* AgBS2 (I-42d), -1% biaxial strain in the (001) plane: r2SCAN unit-cell parameter a 5.436 angstrom, lattice constant c 8.673 angstrom, ρ_calc 4.737 g/cc, mean distance to the closest neighbouring atom 2.093 angstrom, d_min(B–first shell) 1.947 angstrom, longest B–X distance (X = first-shell neighbor) 1.947 angstrom
* trigonal KSrBiBr6 (P312, No. 149): r2SCAN average electron effective mass 1.05 mₑ
* hexagonal HfTiSi (P-62m, No. 189): r2SCAN resistivity ρ at 300 K 28 μΩ·cm
* monoclinic Fe5Ga (C2/m, No. 12), +1.6% uniaxial strain along [010]: r2SCAN total magnetic moment per atom 2.1 μB/atom
* Cs2NaZnF6 (Fm-3m): rMS-RPBEl E_form -2.2 eV/atom
* cubic TiTaWAl (F-43m, No. 216): PBEsol (remark: doubtful: the average over energy may be far from the value at the Fermi level itself, and can even change the other way) electronic density of states near the Fermi level (within about 0.2 eV) 0.390 states/eV per atom
* ZrCoNiSi2 (I-4m2): SevenNet-0 (machine-learned potential) mean atomic volume 14 Å³ per atom
* TiAu2Al (P63/mmc): HSEsol theoretical band gap 0.0 eV
* tetragonal Si5C3Ge2 (I-4m2, No. 119), +0.8% biaxial strain in the (001) plane: PET-OMAD-S (machine-learned potential) (remark: without LO-TO splitting) highest optical phonon frequency at Γ 713 1/cm
* WMoS2Se2 (P-6m2): SCAN theoretical lowest direct bandgap 1.131 eV; vs experiment: WMoS2Se2 (alloy, P63/mmc): optical gap 1.74 eV (nanostructure, UV-Vis absorbance)
* MnFe2Al3 (Cmmm): HISS theoretical band gap 0.0 eV
* rhombohedral CaB2SiO6 (R-3, No. 148): r²SCAN50 theoretical band gap 11.6 eV
* CsKCa2P2 (P4mm): DD-r²SCANH theoretical band gap 2.7 eV
* ZrTiHf2O8 (C222): r2SCAN lowest zone-center optical phonon frequency (negative if imaginary) 99.05 1/cm, lattice thermal conductivity (κ_xx + κ_yy + κ_zz)/3 at 300 K 8.742 W/mK, average lattice thermal conductivity of the isotopically pure crystal at 300 K 8.777 W/mK
* tetragonal MnAuNi (I4mm, No. 107): BLYP (remark: not the ground state) electronic density of states near the Fermi level (within about 0.2 eV) 0.666 states/eV per atom, mean carrier speed at the Fermi energy 3.685 10⁵ m/s, spin polarization around the Fermi energy -35.18 %, maximum spin magnetic moment on a single atom 3.603 Bohr magnetons
* Pb2SeTe (P4/nmm), +0.8% biaxial strain in the (001) plane: r2SCAN lowest zone-center optical phonon frequency (negative if imaginary) -51.44 1/cm